Calculated properties

* hexagonal Y3CHSe2 (P63/mmc, #194): DD-r²SCANH with spin-orbit coupling calculated band gap E_g 1.26 eV
* monoclinic BeHBO3 (Cc, #9): DFT-r2SCAN density ρ 2.72 g/cm^3, energy relative to competing phases 6 meV/atom, E_coh 5.80 eV atom⁻¹
* rhombohedral VMn4CoGa2 (R3m, #160): DFT-r2SCAN atomic volume 13.5 A^3/atom
* InSBr (Pmn21): G0W0@r²SCAN minimum direct G0W0 band gap (r2SCAN starting point) 3.57 eV, r2SCAN-based G0W0 direct–fundamental gap difference 0.02 eV
* K3ReO4 (I-42m): r²SCAN+rVV10 E_form -1.86 eV atom⁻¹
* tetragonal EuSF (P4/nmm, #129): DFT-r2SCAN bulk elastic modulus 84 GPa
* CaGeN2 (I-42d): r²SCAN+rVV10 net magnetic moment μ 0.00 μ_B/atom
* cubic HfRe2 (Fd-3m, #227): DFT-r2SCAN net magnetic moment μ 0.00 μ_B/atom
* orthorhombic Ta3WTe2 (Pmma, #51): r²SCAN+rVV10 density ρ 12.88 g/cm^3, energy relative to competing phases 109 meV/atom, E_coh 6.57 eV atom⁻¹, electronic density of states at the Fermi level N(E_F) 0.70 per eV per atom
* tetragonal CsLiHgSe2 (I-4m2, #119): r²SCAN+rVV10 atomic volume 27.9 A^3/atom
* HfCoAs (Pnma): DFT-r2SCAN atomic volume 14.6 A^3/atom
* Ba3P14 (P-1): r²SCAN+rVV10 atomic volume 29.4 A^3/atom; vs measured: Ba3P14 (P21/c): volume 24.94 Å³/atom (diffraction)
* Hf2RhIn8 (P4/mmm): DFT-r2SCAN bulk elastic modulus 89 GPa
* orthorhombic Mn10Ir16P3 (Cmmm, #65): DFT-r2SCAN (remark: the magnetic order is undecided) net magnetic moment μ 0.00 μ_B/atom
* orthorhombic perovskite KCaF3: DFT-r2SCAN net magnetic moment μ 0.00 μ_B/atom
* hexagonal ordered ZrI1.5Br1.5 (P-62m, #189): DFT-r2SCAN atomic volume 38.7 A^3/atom
* orthorhombic HfRe2BC (Cmcm, #63): DFT-PBE net magnetic moment μ 0.00 μ_B/atom
* orthorhombic Li2SrCdAs2 (Pmc21, #26): DFT-r2SCAN calculated min. direct gap 0.98 eV
* rhombohedral Mg2MnWO6 (R3, #146): DFT-HSE06 E_form -2.40 eV atom⁻¹
* PdTa2S6 (C2/m): DFT-PBEsol density ρ 6.29 g/cm^3, electronic density of states at the Fermi level N(E_F) 0.14 per eV per atom
* orthorhombic SrZrSe3 (Pnma, #62): DFT-HSE06 calculated band gap E_g 0.74 eV
* hexagonal HfSe2 (P63mc, #186): DFT-PBE calculated band gap E_g 0.61 eV; vs measured: HfSe2 (P-3m1): band gap 1.13 eV (n-type)
* orthorhombic NaGaH2 (Pnma, #62): DFT-r2SCAN reaction energy for H2 evolution 0.33 eV per molecule, first-step weight loss due to H2 release 1.33 %
* NSF (Cm): r²SCAN+D4 density ρ 1.82 g/cm^3; vs measured: NSF (tetragonal, P-421c): density 2.326 g/cm³ (293 K)